DFT results

Compound & Symmetry & Case & Method & Result & lab value \\
\hline
CoPd$_{5}$ & No. 155 & external pressure of 6 GPa & BLYP & density of states within about 0.2 eV of the Fermi level 1.279 states/eV per atom; spin polarisation near the Fermi level -67.07 %; largest spin moment on one atom 2.133 μB & - \\
Y$_{4}$PdAu$_{2}$Zn & No. 166 & - & optB86b-vdW & density of states within about 0.2 eV of the Fermi level 0.611 states/eV per atom & - \\
ScPtAgAl & No. 216 & - & HLE17 & density of states within about 0.2 eV of the Fermi level 0.602 states/eV per atom; mean Fermi velocity 4.779 10⁵ m/s & - \\
Ba2Zn7Sn & P-4m2 & on the lattice of Ba2Zn7Al & r2SCAN meta-GGA & density of states within about 0.2 eV of the Fermi level 0.628 states/eV per atom & - \\
ScMnPt$_{2}$ & No. 123 & -3.6% (001) biaxial strain, out-of-plane dimension fixed & GGA-PBEsol & density of states within about 0.2 eV of the Fermi level 0.508 states/eV per atom; mean Fermi velocity 4.072 10⁵ m/s; spin polarisation near the Fermi level -57.40 %; largest spin moment on one atom 3.406 μB; orbital moment of the most magnetic element 0.043 μB; energy relative to the unstrained cell 54.74 meV/atom & - \\
NiAg$_{2}$CuIn$_{2}$ & No. 156 & biaxially strained by -3% in the (0001) plane & OFR2 & density of states within about 0.2 eV of the Fermi level 0.298 states/eV per atom & - \\
Hf$_{3}$SSe$_{3}$Te$_{2}$ & No. 8 & - & vdW-DF-C09 & density of states within about 0.2 eV of the Fermi level 0.126 states/eV per atom & - \\
Pb$_{2}$MgNSb & No. 123 & - & r2SCAN meta-GGA & density of states within about 0.2 eV of the Fermi level 0.310 states/eV per atom & - \\
Ca$_{2}$Ir$_{4}$ZnPb$_{3}$ & No. 115 & - & r2SCAN meta-GGA & density of states within about 0.2 eV of the Fermi level 0.478 states/eV per atom & - \\
Sr$_{2}$RhFeSi$_{2}$ & No. 115 & - & PBEsol+SOC & density of states within about 0.2 eV of the Fermi level 0.741 states/eV per atom & - \\
TaMo6 & I4/mmm & - & mBEEF & density of states within about 0.2 eV of the Fermi level 0.485 states/eV per atom & - \\
Ga2B2N3P & P3m1 & - & rev-vdW-DF2 & density of states within about 0.2 eV of the Fermi level 0.154 states/eV per atom & - \\
NbV$_{4}$Rh & No. 216 & +3% [001] uniaxial strain & DFT-LDA & density of states within about 0.2 eV of the Fermi level 1.254 states/eV per atom; energy relative to the unstrained cell 6.638 meV/atom; uniaxial stress, positive in tension 5.181 GPa & - \\
FeB2 & P6/mmm & - & PBEsol+SOC & density of states within about 0.2 eV of the Fermi level 0.652 states/eV per atom; largest spin moment on one atom 0.566 μB; largest orbital moment on one atom, in size 0.016 μB & - \\
Co$_{2}$NiCu$_{2}$Al$_{5}$ & No. 8 & lattice fixed to that of Ru$_{2}$NiCu$_{2}$Al$_{5}$ & GGA-PBEsol & density of states within about 0.2 eV of the Fermi level 0.563 states/eV per atom & - \\
AlB2-type ZrB$_{2}$ & No. 191 & -2% [0001] uniaxial strain & MS-PBEl & density of states within about 0.2 eV of the Fermi level 0.109 states/eV per atom; energy relative to the unstrained cell 5.321 meV/atom; uniaxial stress, positive in tension -8.020 GPa & - \\
NiCo$_{2}$CuSn$_{4}$ & No. 12 & lattice fixed to that of NiAu$_{2}$CuSn$_{4}$ & r2SCAN meta-GGA & density of states within about 0.2 eV of the Fermi level 0.707 states/eV per atom & - \\
Ti$_{4}$C$_{3}$O & No. 166 & - & r2SCAN+D3(BJ)-ATM & density of states within about 0.2 eV of the Fermi level 0.382 states/eV per atom & - \\
InTe-II & - & external pressure of 1.5 GPa & r2SCAN meta-GGA & density of states within about 0.2 eV of the Fermi level 0.454 states/eV per atom; mean Fermi velocity 10.00 10⁵ m/s & - \\
Ba2CoWO6 & Fm-3m & - & r2SCAN meta-GGA & density of states within about 0.2 eV of the Fermi level 0.503 states/eV per atom; spin polarisation near the Fermi level -100 %; largest spin moment on one atom 2.692 μB & ordered moment 2 μB (for Co, at 2 K, by neutron diffraction, on a powder) \\
YZnIn & No. 12 & - & HSE06 hybrid DFT & density of states within about 0.2 eV of the Fermi level 0.523 states/eV per atom & - \\
WS$_{2}$ & No. 166 & - & r2SCAN+SOC & density of states within about 0.2 eV of the Fermi level 0.359 states/eV per atom; mean Fermi velocity 4.388 10⁵ m/s & - \\
TiTaSnS$_{6}$ & No. 8 & - & HSE06 hybrid DFT & density of states within about 0.2 eV of the Fermi level 0.209 states/eV per atom & - \\
Eu$_{2}$O$_{2}$Se & No. 164 & - & mBEEF & density of states within about 0.2 eV of the Fermi level 0.958 states/eV per atom; spin polarisation near the Fermi level 97.88 %; largest spin moment on one atom 6.227 μB & - \\
Cd$_{3}$SnS$_{2}$Se$_{2}$ & No. 25 & lattice fixed to that of Pb$_{3}$SnS$_{2}$Se$_{2}$ & MS2 & density of states within about 0.2 eV of the Fermi level 0.086 states/eV per atom & - \\
Co$_{2}$IrNi$_{2}$Al$_{5}$ & No. 38 & - & r2SCAN meta-GGA & density of states within about 0.2 eV of the Fermi level 0.489 states/eV per atom & - \\
Mg4Pt3Al & P4/mmm & - & HSE06 hybrid DFT & density of states within about 0.2 eV of the Fermi level 0.263 states/eV per atom & - \\
TiMoPbC & P63mc & - & DFT-LDA & density of states within about 0.2 eV of the Fermi level 0.409 states/eV per atom & - \\
ScZr$_{4}$In & No. 65 & - & vdW-DF3-opt2 & density of states within about 0.2 eV of the Fermi level 1.192 states/eV per atom & - \\
Co5Ni3Pd2 & Amm2 & - & GGA-PBEsol & density of states within about 0.2 eV of the Fermi level 1.039 states/eV per atom; spin polarisation near the Fermi level -71.07 %; largest spin moment on one atom 1.813 μB & - \\
Ge$_{2}$S$_{2}$SeTe & No. 6 & biaxially strained by +1.5% in the (100) plane & DFT-LDA & density of states within about 0.2 eV of the Fermi level 0.278 states/eV per atom & - \\
HfCoGa$_{2}$ & No. 63 & - & r2SCAN meta-GGA & density of states within about 0.2 eV of the Fermi level 0.417 states/eV per atom & - \\